| Crystal | Symmetry | System | Functional | Remark | Result | experiment |
|---|---|---|---|---|---|---|
| ZrS2 | P42/nmc, #137 | - | DFT (LDA) | - | volume 19.6 Å3/atom | - |
| BaSnHf2O6 | P4/mmm, #123 | - | DFT-PBEsol | without LO-TO splitting | ω_max(Γ) 771 cm^-1 | - |
| CdTe | - | +0.5% uniaxial strain along [111] | r2SCAN+SOC | - | volume 35.3 Å3/atom | unstrained CdTe (F-43m): volume = 34.01 Å³/atom (diffraction) |
| WMoSi4 | Cmmm, #65 | - | DFT-PBE | - | lattice constant a 4.557 Å; b 7.871 Å; lattice parameter c 4.560 Å; crystallographic density D_x 7.963 g/cm³; average nearest-neighbor distance ⟨d_NN⟩ 2.608 Å | - |
| SnGeSe2 | R-3m | - | DFT-PBE | - | volume 25.2 Å3/atom | - |
| Sn2S3O12 | R-3, #148 | -1% biaxial strain in the (0001) plane | rev-vdW-DF2 | - | strain energy per atom 0.193 meV/atom; average in-plane stress (tensile positive) -0.415 GPa | - |
| WS2 | - | 2D form, +4.5% uniaxial strain along a shortest lattice vector, other dimensions held | GFN1-xTB (tight binding) | - | lowest Γ-point phonon frequency excluding acoustic modes (imaginary reported as negative) 293.7 cm^-1 | - |
| Si4CGe3 | Amm2, #38 | +3% uniaxial strain along [100] | DFT-PBEsol | - | volume 18.5 Å3/atom | - |
| defect chalcopyrite HgGa2Se4 | - | - | DFT-PBE | - | hole conductivity effective mass (directional harmonic mean) 0.235 m0 | - |
| Li2TaNbO6 | R-3, #148 | at 8 GPa | SevenNet-0 (machine-learned potential) | - | volume 10.4 Å3/atom | - |
| MnFe3 | Pm-3m | +1% biaxial strain in the (001) plane | DFT (r2SCAN) | doubtful | D(E) averaged from about 0.2 eV below to about 0.2 eV above E_F 1.478 states/eV per atom; Fermi velocity averaged over the Fermi surface 2.878 10⁵ m/s | - |
| Ba3Co2MoO9 | P63/mmc, #194 | - | PBE+U | - | E_f -2.37 eV per atom | - |
| W2Mn3Si | P63/mmc, #194 | -1.2% uniaxial strain along [0001] | MACE-MPA-0 (machine-learned potential) | - | volume 12.4 Å3/atom | - |
| MgCdSTe | P3m1, #156 | +3% biaxial strain in the (0001) plane, other dimensions held | PW91 | - | lowest Γ-point phonon frequency excluding acoustic modes (imaginary reported as negative) 42.99 cm^-1 | - |
| Mn2CoNiAs2 | R3m, #160 | at 6 GPa | DFT-PBE | - | net spin moment 1.17 μ_B/atom | - |
| monoclinic Nb6C5 | C2/m | +2.4% uniaxial strain along [100] | DFT-PBEsol | - | D(E) averaged from about 0.4 eV below to about 0.4 eV above E_F 0.353 states/eV per atom | - |